Simulation summary

Crystal, Space group, System, Functional, Volume [Å³ per atom], observed
Cu2GeLi, No. 225, -, r2SCAN+rVV10, 12.3, volume 12.78 Å³/atom (diffraction)
AgBrCl3Na3, No. 221, -, r2SCAN-L, 22.3, -
AlIn3N4, No. 166, -, PBEsol, 11.4, -
Ga3Al2N3As2, R3m, -, PET-OMAD-S (machine-learned potential), 15.1, -
Ti3Rh2Pt, P4/mmm, -, PBEsol, 14.6, -
rock-salt GaN, No. 225, -, PBEsol, 9.4, GaN (P63mc): volume 11.52 Å³/atom (diffraction)
BaBi2O4, No. 12, at 4.5 GPa, HSE06+D3(BJ), 16.6, -
MgPt6Ga, P4/mmm, -, r2SCAN, 15.0, -
CrVO4-type AlO4P, -, -, r2SCAN+D4, 9.5, AlO4P (P3121): volume 12.89 Å³/atom (diffraction)
Hg2SeTe2Zn, No. 44, -, PBEsol, 30.2, -
MgS2Zn, No. 160, -4.5% biaxial strain in the (0001) plane, PBEsol, 19.6, -
Al4InN2P3, No. 160, +3% biaxial strain in the (10-10) plane, BLYP, 19.0, -